Calculated properties

formula & space group & system & theory & remark & result & expt. \\
\hline
anatase (O$_{2}$Ti) & - & - & DFT (PBEsol) & - & energy per atom referenced to the Pbcn structure -12.98 meV atom⁻¹ & - \\
O$_{6}$SnSr$_{2}$Ti & Fm$\bar{3}$m & - & rigid-ion Morse (force field) & - & lowest ω$_{opt}$(Γ) (< 0 if imaginary) 26.46 cm-1 & - \\
Heusler AlFe$_{2}$V & - & under uniaxial strain of -1.5% in the [001] direction & DFT-LDA & - & lowest ω$_{opt}$(Γ) (< 0 if imaginary) 245.7 cm-1 & - \\
B$_{6}$N$_{5}$P & Cm & - & DFT (r2SCAN) & - & S-wave velocity of the polycrystalline material 9.514 km s⁻¹; θ$_{D}$ from elastic constants 1638 K & - \\
ordered Ge$_{0.5}$Si$_{0.5}$O$_{2}$ & Cmmm & under uniaxial strain of -2.4% in the [100] direction & DFT (r2SCAN) & - & energy relative to the unstrained structure 8.545 meV atom⁻¹; uniaxial stress (tension positive) -13.72 GPa & - \\
ordered Sn$_{0.1}$Si$_{0.9}$ & R3m & - & GFN1-xTB (tight binding) & - & K$_{0}$ 79 GPa & - \\
ordered W$_{0.25}$Mo$_{0.75}$S$_{2}$ & Pmm2 & - & GFN1-xTB (tight binding) & doubtful: it relaxed to a cell whose proportions differ from the given one's by over 8% & mean atomic volume 17.6 A^3/atom & - \\
FeInO$_{3}$ & R32 & - & SevenNet-0 (machine-learned potential) & - & K$_{0}$ 165 GPa & - \\
La$_{2}$O$_{6}$PbTi & R$\bar{3}$ & - & PBE+U & - & K$_{0}$ 92 GPa & - \\
Hf$_{2}$N$_{2}$S & P6$_{3}$/mmc & - & RPBE & - & mean atomic volume 14.6 A^3/atom & - \\
Co$_{7}$Mn & P4/mmm & - & PET-OMat-S (machine-learned potential) & without LO-TO splitting & highest optical phonon frequency at Γ 265 cm-1 & - \\
hcp Ir & P6$_{3}$/mmc & biaxially strained by -1.5% in the (11$\bar{2}$0) plane & MACE-MPA-0 (machine-learned potential) & - & mean atomic volume 14.2 A^3/atom & unstrained Ir (Fm-3m): volume 14.15 Å³/atom (diffraction) \\
C$_{3}$Si & Pmm2 & at 4 GPa & PBE+D3(BJ) & - & DOS near E$_{F}$ (about ±0.2 eV) 0.054 states/eV per atom & - \\
AuCo$_{2}$FeNi$_{4}$ & Pmm2 & +2% equibiaxial strain in (100), other strain components zero & DFT (PBEsol) & - & net magnetization 1.05 μ_B/atom & - \\
Hf$_{2}$O$_{8}$SiZr & Amm2 & - & DFT-LDA & - & calculated direct gap E$_{g}$,dir 3.592 eV & - \\
ordered W$_{0.75}$Mo$_{0.25}$O$_{3}$ & P4/mmm & -3% strain along the [100] axis, no transverse cell relaxation & PET-MAD-S 1.6 (machine-learned potential) & - & energy relative to the unstrained structure 24.63 meV atom⁻¹; uniaxial stress (tension positive) -20.81 GPa & - \\
ordered Ta$_{0.5}$Nb$_{0.5}$Al$_{2}$ & P2 & - & PET-MAD-S 1.6 (machine-learned potential) & - & mean atomic volume 16.3 A^3/atom & - \\
Sr4AgCuO8 & C2/m & -1.5% biaxial strain in the (001) plane & DFT (PBE) & - & cell parameter a 12.85 Å; b-axis lattice constant 3.963 Å; length of lattice vector c 8.056 Å; crystallographic density D$_{x}$ 5.507 g cm⁻³; mean nearest-neighbour (NN) spacing 2.102 Å; shortest center-to-vertex distance in the O coordination polyhedron 1.939 Å & - \\
GdInPt$_{4}$ & F$\bar{4}$3m & biaxially strained by +0.75% in the (001) plane & DFT (PBEsol) & - & DOS near E$_{F}$ (about ±0.2 eV) 0.569 states/eV per atom; near-E$_{F}$ spin polarization -1.41 %; maximum spin magnetic moment on a single atom 6.915 μ_B; energy relative to the unstrained structure 1.312 meV atom⁻¹; average in-plane stress (tensile positive) 1.530 GPa & - \\
FeB & Pnma & - & DFT (PBEsol) & - & net magnetization 0.55 μ_B/atom & saturation moment per atom 0.56 μB (extrapolated to 0 K) \\
Co$_{4}$Fe$_{3}$Pt & P4/mmm & - & DFT (PBEsol) & - & net magnetization 1.90 μ_B/atom & - \\
HfZr6TiN8 & P2/m & - & r2SCAN+rVV10 & doubtful: it includes the strain energy of another functional's geometry & E$_{form}$ -2.06 eV per atom & - \\
Ca$_{4}$HfN$_{4}$ & P$\bar{1}$ & +2% equibiaxial strain in (100), other strain components zero & DFT (PBEsol) & - & m$_{e}$* 0.38 mₑ & - \\
ordered Hf$_{0.5}$Ti$_{0.5}$C & R$\bar{3}$m & - & optB88-vdW & - & E$_{form}$ -1.00 eV per atom & - \\
BN$_{4}$Sc$_{3}$ & P3m1 & - & DFT (PBE) & - & E$_{form}$ -1.21 eV per atom & - \\
ordered In$_{0.5}$Al$_{0.5}$N & P3m1 & biaxially strained by +1.5% in the (0001) plane & DFT-LDA & doubtful & ε$_{s}$ 10.7 & - \\
Ni$_{3}$PtSi$_{4}$Ti$_{4}$ & Pm & biaxially strained by -1.2% in the (001) plane & DFT (r2SCAN) & - & largest Si–ligand distance in the first coordination shell 2.673 Å; relative change in the (001) interplanar spacing 0.836 % & - \\
Ba$_{2}$O$_{6}$TiZr & P4/mmm & with the lattice vectors of Ba$_{2}$HfZrO$_{6}$ & DFT (PBEsol) & - & K$_{0}$ 128 GPa & - \\
AuInPd$_{2}$ & Fm$\bar{3}$m & at 5 GPa & DFT-LDA & - & cell parameter a 6.287 Å; crystallographic density D$_{x}$ 14.02 g cm⁻³; mean nearest-neighbour (NN) spacing 2.722 Å; shortest center-to-vertex distance in the In coordination polyhedron 2.722 Å; largest In–ligand distance in the first coordination shell 2.722 Å; relative volume change -2.523 % & - \\
O$_{3}$PbSn & Amm2 & - & GW (G0W0 from PBEsol) & - & calculated band gap 1.91 eV & O3PbSn (Fd-3m): band gap 2.8 eV (powder, UV-vis diffuse reflectance) \\
CoGe$_{2}$Sc$_{2}$ & C2/m & - & DFT (PBE) & - & mean atomic volume 17.2 A^3/atom & - \\
O$_{2}$Si & Ama2 & - & DFT (PBEsol) & - & mean atomic volume 15.5 A^3/atom & O2Si (P3221): volume 12.57 Å³/atom (diffraction) \\